Simulation summary

| crystal | symmetry | case | method | atomic volume [Å3/atom] | lab value |
|---|---|---|---|---|---|
| WNbS2Se2 | P3m1 | +1.5% biaxial strain in the (0001) plane | PBE+D3(BJ) | 19.7 | - |
| Cd$_2$AuPtGe$_2$ | R$\bar{3}$m | - | GGA-PBE | 21.4 | - |
| WMo$_3$S$_8$ | Imm2 | - | LDA | 16.9 | - |
| Al$_2$AgTi | P3m1 | - | GGA-PBE | 16.8 | - |
| hexagonal K₆ZnTe₄ | P6₃mc | - | GGA-PBE | 40.2 | - |
| wurtzite AlAs | - | - | GFN1-xTB (tight binding) | 21.7 | AlAs (F-43m): volume 22.67 Å³/atom (diffraction) |
| Ru$_6$MoNb | P4/mmm | (001)-plane biaxial strain: +1% | GGA-PBE | 14.6 | - |
| LiIrIn2 | Fm-3m | - | GGA-PBE | 17.5 | volume 16.88 Å³/atom (diffraction) |
| Si5Ge4Sn | R3m | at 2 GPa | r²SCAN | 21.9 | - |
| NiGd$_{10}$Sb$_5$ | I422 | - | PBE+U | 27.9 | - |
| AgAsSe2 | R-3m | - | r²SCAN+D3(BJ) | 21.0 | volume 22.54 Å³/atom (diffraction) |
| Sn$_3$Ge$_6$Si | R3m | (0001)-plane biaxial strain: +1% | GGA-PBEsol | 26.4 | - |